Computed values

Calculations on LuHS in P4/nmm with HSE yield a calculated minimum direct band gap of 1.12 eV.
With r²SCAN, we obtain for Li2ZrF6 (lithium hexafluorozirconate) in C2/c a cell volume per atom of 10.2 Å³/atom. Experiment gives Li2ZrF6 (P-31m) a volume of 11.12 Å³/atom (diffraction).
Calculations on NiY2Sb2 in P-4m2 with r2SCAN+rVV10 yield an E_form of -1.14 eV/atom.
With r2SCAN+D4, we obtain for Zr2Se in P6_3/mmc an E_form of -1.03 eV/atom.
Calculations on RhThSi2 in Cmcm with GGA-PBEsol yield a magnetization M of 0.00 Bohr magnetons per atom.
With r²SCAN, we obtain for NaSr2As2H in P3m1 an E_form of -0.85 eV/atom.
Calculations on Ru3TcSc2 in P6_3/mmc with r²SCAN yield a cell volume per atom of 16.3 Å³/atom.
With r2SCAN+rVV10 with independent particles and HSE06's gap, at long wavelengths, we obtain for Sn2BaS5 in Fd-3m a static birefringence Δn (IPA) of 0.000.
Calculations on Sr3Rh2Ge2 in I4/mmm with r²SCAN yield an E_form of -0.64 eV/atom.
Calculations on BePaC in Cmcm with GGA-PBEsol yield a square-wire resistivity ρ (w = 8 nm, T = 300 K) of 31.7 μΩ·cm.
With r2SCAN+rVV10, we obtain for Ti3Te in Pm-3n a ρ_calc of 6.51 g cm⁻³, a formation energy ΔEcp relative to the most competing phases of 40 meV per atom, a cohesion energy of 4.71 eV/atom and an electronic DOS g(EF) of 1.21 per eV per atom.
With r²SCAN, we obtain for TaNiH in Cmc21 a ρ_calc of 12.79 g cm⁻³, a cohesion energy of 5.13 eV/atom and an electronic DOS g(EF) of 0.652 per eV per atom.
With r2SCAN+rVV10, we obtain for KI5O13 in C2 a cell volume per atom of 15.6 Å³/atom.
Calculations on CsB(OH)4·2H2O in Cc with HSE yield a calculated minimum direct band gap of 7.00 eV.
With rev-vdW-DF2, we obtain for WHg3F6 in P-31m an E_form of -1.89 eV/atom.
Calculations on double perovskite cesium silver indium bromide in Fm-3m with an optimally tuned hybrid (PBE-based) yield a SR exact-exchange weight from optimal tuning of 43.3 % and a spread Ω of the Wannier function used in the optimal tuning of 1.91 Å².